Crystal, Space group, System, Functional, Volume [Å³ per atom], measured
monoclinic LiAsSe2, C2/m, starting from the P-1 structure, DFT (PBEsol), 20.5, "LiAsSe2 (Cc): volume = 21.74 Å³/atom (100 K, diffraction)"